Ti3C2As in P63/mmc (-2% biaxial strain in the (10-10) plane) was studied in PBEsol, where its electronic DOS in a window of about ±0.4 eV centered on the Fermi energy equals 0.405 states/eV per atom, its E(ε) − E(0) equals 9.187 meV atom⁻¹ and its average in-plane normal stress (+ tensile, − compressive) equals -6.793 GPa.
Experimentally, TlBr (Pm-3m) has a smallest direct gap of 3.05 eV (optical). Within MS0, CsCl-type TlBr in Pm-3m is found to have a theoretical minimum direct band gap of 2.346 eV.
trigonal ordered TaSb₀.₅As₀.₂₅P₀.₂₅ in P-3m1 (using the Hf₄Sb₂AsP cell parameters) was studied in PBEsol, where its elastic stiffness c33 equals 132.9 GPa, its elastic stiffness c44 equals 58.44 GPa, its Poisson's ratio (Hill) equals 0.343, its polycrystalline P-wave velocity equals 3.704 km/s, its transverse acoustic velocity v_T in polycrystalline form equals 1.809 km/s and its Debye temperature from elastic constants equals 220.9 K.
Within PBEsol, YLuAl2O6 in P-3m1 is found to have a theoretical band-gap energy of 3.47 eV.
Within TASK, tetragonal Lu₂Ba₃Se₆ in I4/mmm is found to have a CBM effective mass of 0.91 m0.
Within HSE06, rhombohedral V₂TaZrO₆ in R3 is found to have a net magnetization of 0.50 μB/atom.
tetragonal Au₃Ta₅ in P4/mmm was studied in LDA (VWN), where its electronic DOS in a window of about ±0.2 eV centered on the Fermi energy equals 0.622 states/eV per atom.
C15 Ir₂Ca in Fd-3m was studied in LDA, where its average volume per atom equals 17.0 Å³ per atom.
Within HSE06+D3, C7H4Cl2O in P21 is found to have a smallest first-neighbour distance of hydrogen of 1.081 angstrom and a first-shell H bond distance (max.) of 1.105 angstrom.
Within HSE03, hexagonal Pb₃Pd₂Hf₃ in P-62m is found to have a theoretical band-gap energy of 0.00 eV.
Within r2SCAN+rVV10, triclinic C₄H₂₄Cl₂N₈NiO₈S₄ in P-1 is found to have a net magnetization of 0.04 μB/atom.
In experiments on unstrained Al4SiC4 (P63mc), the volume is 11.20 Å³/atom (298 K, diffraction). Within PBEsol, hexagonal Al₄SiC₄ ((0001) plane strained biaxially by -1%) is found to have an average volume per atom of 11.1 Å³ per atom.
cubic AgRb₂AsF₆ in Fm-3m (using the Rb₂AgRuF₆ cell parameters) was studied in r²SCAN, where its theoretical minimum direct band gap equals 3.542 eV.
Within LDA, simple hexagonal Si in P6/mmm (started as Cmcm) (remark: doubtful: it includes the strain energy of another functional's geometry) is found to have an energy per atom referenced to the P6/mmm structure of 2.80 meV atom⁻¹.
trigonal Bi₂Pb₇ in P-31m ((0001) plane strained biaxially by -2.4%) was studied in r²SCAN, where its theoretical band-gap energy equals 0.00 eV.
orthorhombic selenium(IV) oxide in P2₁2₁2₁ was studied in r2SCAN+D3(BJ) (remark: doubtful), where its reciprocal of the direction-averaged inverse hole effective mass equals 4.980 m0.
Within rev-vdW-DF2+SOC, monoclinic FeSCl in C2/m is found to have a theoretical band-gap energy of 0.00 eV.
Within HISS, tetragonal AlAg₂Ti in P4/mmm (remark: without LO-TO splitting) is found to have a highest optical phonon frequency at Γ of 237 cm-1.
Within vdW-DF-cx, orthorhombic NbW in Cmme is found to have an electronic DOS in a window of about ±0.2 eV centered on the Fermi energy of 0.634 states/eV per atom and a ⟨v_F⟩ of 6.360 10⁵ m/s.
Within PBEsol+SOC, cubic ReCs₃H₆ in Fm-3m is found to have a net magnetization of 0.19 μB/atom.
Within PBEsol, TaNb2MoC4 in P1 (Cm order) is found to have an average volume per atom of 10.8 Å³ per atom.
Within r²SCAN, orthorhombic ordered Sn₀.₅Si₀.₅N in Ima2 (at a pressure of 10 GPa) is found to have a lattice parameter along the a axis of 5.381 angstrom, a lattice parameter b of 7.329 angstrom, a c lattice constant of 4.815 angstrom, a density ρ of 6.114 g/cm3, a ⟨d_NN⟩ of 1.854 angstrom and a smallest first-neighbour distance of nitrogen of 1.704 angstrom.
ZnTaNi2 in P4/mmm was studied in HSE06, where its theoretical band-gap energy equals 0.00 eV.
Within r²SCAN, Mg6Co2Ag in P-3m1 is found to have an elastic stiffness c13 of 16.58 GPa, an elastic stiffness c33 of 134.5 GPa, an elastic stiffness c44 of 29.22 GPa, a largest single-site spin moment (m_max) of 1.812 μ_B, a Poisson's ratio (Hill) of 0.253 and a polycrystalline P-wave velocity of 5.064 km/s.
Within GFN1-xTB (tight binding), rhombohedral SnPb₆STe₆ in R3m is found to have an average volume per atom of 28.3 Å³ per atom.
rhombohedral SnGeO₃ in R-3 was studied in r2SCAN+rVV10, where its CBM effective mass equals 0.88 m0.
Within AK13, tetragonal PbHgS₂ in P-4m2 is found to have a CBM effective mass of 0.43 m0.
Within LDA, tetragonal TiCoMnSi₂ in I-4m2 is found to have an electronic DOS in a window of about ±0.2 eV centered on the Fermi energy of 1.031 states/eV per atom, a spin polarization around the Fermi energy of -46.46 %, an isotropic shear modulus μ (Hill approximation) of 62.74 GPa, a Young's modulus E in the Hill approximation of 170.0 GPa, an elastic stiffness c11 of 246.1 GPa and an elastic stiffness c12 of 161.3 GPa.
Within HSE12, cubic BaGeBr₆ in Fm-3m is found to have a theoretical minimum direct band gap of 2.172 eV.
Within PBEsol, monoclinic beryllium diphosphide in P2₁/c ((010) plane strained biaxially by -0.5%) is found to have a reciprocal of the direction-averaged inverse hole effective mass of 0.408 m0, an E(ε) − E(0) of 0.513 meV atom⁻¹ and an average in-plane normal stress (+ tensile, − compressive) of -0.976 GPa.
Within HISS, COTe in R3m is found to have a theoretical band-gap energy of 4.26 eV.
Within PET-OMat-S (machine-learned potential), orthorhombic GaCdZn₆Ca₈ in Cmmm is found to have a heat of formation of -0.29 eV atom⁻¹.